DFT results

crystal & space group & system & measured & theory & remark & calculated electronic band gap [eV] \\
\hline
Al3PAs2 & P3m1 & +1% biaxial strain in the (0001) plane, other dimensions held & - & GW (G0W0 from PBE) & - & 2.07 \\
trigonal ordered W$_{0.75}$Mo$_{0.25}$S$_{0.5}$Se$_{1.5}$ & P3m1 & +1.6% biaxial strain in the (0001) plane & - & HSE06@PBE & - & 0.79 \\
trigonal CsAu$_{3}$NI & P3m1 & - & - & PBEsol & doubtful: the gap is so narrow that the bands may be crossed or inverted & 0.03 \\
tetragonal ordered Sn$_{0.0625}$Si$_{0.4375}$Ge$_{0.5}$ & P$\bar{4}$m2 & +4.5% shear strain between [001] and [100] & - & B3LYP & - & 1.17 \\
orthorhombic LiSiH$_{3}$O$_{3}$ & Pna2$_{1}$ & - & - & PBEsol0 & - & 6.94 \\
triclinic SbAsP$_{2}$ & P1 & - & - & r²SCAN+D3(BJ) & - & 0.00 \\
tetragonal ordered Hf$_{2}$ZrSi$_{0.5}$Ge$_{0.5}$O$_{8}$ & P$\bar{4}$m2 & - & - & PBEsol & - & 3.80 \\
SnTe & Cmcm & -1% uniaxial strain along [100] & unstrained SnTe (phase not stated): band gap = 0.3 eV (4 K, approximate) & rev-vdW-DF2 & - & 0.00 \\
orthorhombic ordered K$_{0.5}$Rb$_{0.5}$AuO$_{2}$ & Amm2 & - & - & HSE06@PBE & - & 3.18 \\
orthorhombic ZrNbN$_{2}$ & Pmma & - & - & rev-vdW-DF2 & - & 0.00 \\
rhombohedral ordered Cd$_{0.5}$Mg$_{0.5}$S & R3m & +1.5% biaxial strain in the (0001) plane & - & PBEsol & - & 1.69 \\
trigonal ordered Mg$_{0.5}$Cd$_{0.25}$Zn$_{0.25}$O & P3m1 & - & - & GW (G0W0 from PBE) & - & 2.07 \\
monoclinic GaBiTe$_{4}$ & P2/m & - & - & HSE06 & - & 0.00 \\
orthorhombic SnTiO$_{4}$ & Cmmm & - & - & PW91 & - & 1.63 \\
tetragonal ScSi$_{2}$NbO$_{8}$ & I$\bar{4}$m2 & on the lattice of LuSi2NbO8 & - & HSE06 & - & 4.18 \\
CrSbS3 & - & sheet, +2.4% biaxial strain in its plane & - & HSE03 & - & 0.00 \\
hexagonal MgS & P6$_{3}$mc & - & - & PBEsol & - & 3.32 \\
vacancy-ordered double perovskite K$_{2}$PtBr$_{6}$ & Fm$\bar{3}$m & - & - & HSE06@PBE & - & 2.18 \\
trigonal ordered In$_{0.5}$Ga$_{0.5}$S$_{0.5}$Se$_{0.5}$ & P3m1 & - & - & PBE+D3(BJ) & - & 0.68 \\
In2GaAlS5O & Cm & -3.6% uniaxial strain along [010] & - & HSE06@PBE & - & 1.19 \\
rhombohedral HfNbGe$_{2}$ & R$\bar{3}$m & - & - & PBEsol & - & 0.00 \\
Y4Sc2InGaN8 & Cm & - & - & PBEsol & - & 0.71 \\
CdZnF4 & Cmmm & -1% uniaxial strain along [100] & - & HSE06@PBE & - & 5.30 \\
3C-SiC & F-43m & at 12 GPa & SiC (3C, F-43m) at ambient pressure: band gap = 2.36 eV (298 K) & HSE06@PBE & - & 2.25 \\
Mg2ZnSe2S & Cmc21 & on the lattice of Mg2CdSe2S & - & MS2 & - & 2.71 \\
orthorhombic Ba$_{2}$FeVO$_{6}$ & Pmm2 & - & - & HSE06 & - & 0.00 \\
cubic LaTiO3 & Pm-3m & at 4 GPa & LaTiO3 (orthorhombic perovskite, Pnma) at ambient pressure: band gap = 0.2 eV (Mott gap) & r2SCAN & - & 0.00 \\
orthorhombic VSe & Cmcm & at 2 GPa & - & mBJ & - & 0.92 \\
tetragonal GeBiSbSe$_{4}$ & I$\bar{4}$m2 & - & - & PBEsol+SOC & - & 0.00 \\
monoclinic GaAlO$_{3}$ & - & +1.2% biaxial strain in the (010) plane & GaAlO3 (alloy, R-3c): band gap = 6.45 eV (film, XPS energy-loss onset) & PBE & - & 2.79 \\
orthorhombic PbF$_{2}$ & P2$_{1}$2$_{1}$2$_{1}$ & on the lattice of SnF2 & unstrained PbF2 (phase not stated): band gap = 5.8 eV (300 K) & HSE06@PBE & - & 5.47 \\
tetragonal AgCuSn & I4/mmm & +2% uniaxial strain along [110], other dimensions held & - & PBE & - & 0.00 \\